DFT results

## IrCoNi2Al4 (space group I4mm)
PBEsol results
bulk modulus B: 193 GPa

## KLiCrO4 (space group I-4), (100) facet, slab thickness = 13.8 Å
HSE06 results
⟨dNN⟩: 1.825 angstrom
slab thickness between the outermost nuclei: 12.65 angstrom
minimum interatomic distance: 1.606 angstrom

## IrNiSn4 (space group P4/mmm), (101) facet, slab thickness = 7.2 Å
PBEsol results
remark: doubtful
mean density of states in a window of roughly ±0.2 eV centred on EF: 0.387 states/eV per atom

## Nb2WMo4 (space group R3m), Mn substituting for Mo (next to 4 Mo and 4 Nb), 1 in 16
r2SCAN results
cell parameter a: 4.500 angstrom
unit-cell edge length c: 19.28 angstrom
avg. dopant–NN distance (8 neighbors): 2.719 angstrom
change in average atomic volume: -0.948 %

## Fe6Ga (space group C2/m)
r2SCAN results
magnetic moment per atom: 2.2 Bohr magnetons per atom

## Nb3Au2 (space group I4/mmm)
HSE06 results
mean density of states in a window of roughly ±0.4 eV centred on EF: 0.495 states/eV per atom

## RuCoNi (space group C2/m)
MACE-MPA-0 (machine-learned potential) results
remark: without LO-TO splitting
top zone-centre optical mode: 239 cm-1

## Au3Ag7Sn (space group P3m1), neutral point defect V_Ag (next to 7 Ag, 2 Au and 2 Sn), supercell size: 33 atoms, reference: pure elements
r2SCAN+SOC results
remark: doubtful: it includes the strain energy of another functional's geometry
defect formation enthalpy ΔHf: 0.4 eV

## Li2SnF6 (space group P321)
HSE06 results
formation energy per atom: -2.8 eV per atom

## Pb4TeSO10 (space group Cm)
HSE06 results
remark: doubtful: it includes the strain energy of another functional's geometry
E_mix (ref. Pb2SO5 and Pb2TeO5, both C2/m): 12.76 meV/atom

## La8As3PSe4 (space group R-3m)
r2SCAN results
mean density of states in a window of roughly ±0.4 eV centred on EF: 0.422 states/eV per atom

## In3Se4 (space group Fd-3m)
PET-MAD-S 1.6 (machine-learned potential) results
average volume per atom: 28 Å3/atom

## IrAl2 (space group Cmcm)
r2SCAN results
formation energy per atom: -0.9 eV per atom

## NbPdSi (space group P-62m), (10-10) facet, slab thickness = 14.8 Å
HSE06 results
mean density of states in a window of roughly ±0.2 eV centred on EF: 0.391 states/eV per atom

## CsHg2GaTe4 (space group I222), (001) facet, slab thickness = 9.4 Å
PBEsol+D3 results
EA: 3.6 eV

## KGeO6I (space group P312)
PBEsol results
bulk modulus B: 59 GPa

## HgZn4S2Te3 (space group R3m)
Stillinger-Weber (force field) results
bulk modulus B: 80 GPa

## perovskite YVO3 (space group Pnma)
HSE12s results
maximum local spin moment: 1.659 μ_B
lab value: ordered moment = 1.72 μB (low-temperature perovskite phase (below 75 K), single crystal, for V, neutron diffraction magnetic refinement)

## SrCu2As2, slab model of the (100) surface, about 11 Å thick, orientation given in the ordered crystal's axes, with silver in place of the outermost copper
r2SCAN results
WF: 3.9 eV

## ZrTe (space group P-6m2), Ca substituting for Zr, 1 in 18
MACE-MPA-0 (machine-learned potential) results
substitution energy E_sub: -0.2 eV

## Ir2Ni (space group I4/mmm), (001) facet, slab thickness = 5.4 Å
r2SCAN results
mean density of states in a window of roughly ±0.2 eV centred on EF: 1.406 states/eV per atom

## Co2Al3Si (space group Fd-3m), neutral point defect Al_Si, supercell size: 24 atoms, reference: pure elements
HSE06 results
remark: doubtful: it includes the strain energy of another functional's geometry
defect formation enthalpy ΔHf: 0.1 eV

## KNaCd2Sb2 (space group P-3m1)
r2SCAN results
cell parameter a: 4.831 angstrom
unit-cell edge length c: 8.983 angstrom

## Zr5Sn3Si (space group P63/mcm)
PBEsol results
mean density of states in a window of roughly ±0.4 eV centred on EF: 0.588 states/eV per atom